At the r²SCAN+D3(BJ) level, In2Al5P3Bi4 in R3m shows a V/N of 28.0 A^3/atom.
At the r²SCAN level, tetragonal ordered AgZn₀.₅Cd₀.₅ in I-4m2 (same cell size and shape as Ag₂ZnIn) shows an ab-plane ρ × λ of 8.671 10⁻¹⁶ Ω m².
According to HSE, trigonal ordered TiMoSe₂.₅Te₁.₅ in P3m1 ((0001) plane strained biaxially by +3%) has a DOS near E_F (about ±0.4 eV) of 0.157 states/eV per atom.
At the TM level, rhombohedral NaAg₂BiBr₆ in R3 (remark: doubtful) shows a hole effective mass (harmonic mean over directions) of 1.191 m0.
According to MACE-MPA-0 (machine-learned potential), cubic K₂YO₆Br in Fm-3m has a G_H of 59.61 GPa, an E_Hill of 149.8 GPa, a c11 of 215.0 GPa, a c12 of 46.35 GPa, a c44 of 47.13 GPa and a Voigt-Reuss-Hill Poisson ratio ν_VRH of 0.257.
At the GGA-PBEsol level, Ag2GaBSSe3 in P1 (+1% biaxial strain in the (001) plane) shows a computed energy band gap of 1.07 eV.
According to r²SCAN, Li2BaSe2 in I4/mmm has a V/N of 23.0 A^3/atom.
According to GGA-PBEsol, orthorhombic RuB₂ has a V/N of 8.8 A^3/atom. In experiments on it, the volume is 8.97 Å³/atom (diffraction).
According to GGA-PBEsol, tetragonal La₆MnZnN₂ in I4/mmm ((110) plane strained biaxially by +1.2%) (remark: without LO-TO splitting) has a maximum zone-center phonon frequency (no LO-TO splitting) of 359 cm^-1.
According to MACE-MPA-0 (machine-learned potential), Nb4VMo in P-3m1 has a bulk modulus B_0 of 185 GPa.
At the MACE-MPA-0+D3(BJ) (machine-learned potential) level, tetragonal Sr₂ScAgO₄ in P4/mmm shows a V/N of 17.1 A^3/atom.
According to HSE, monoclinic MgGaTlSe₂Te₂ in C2 has a computed lowest direct bandgap of 1.298 eV.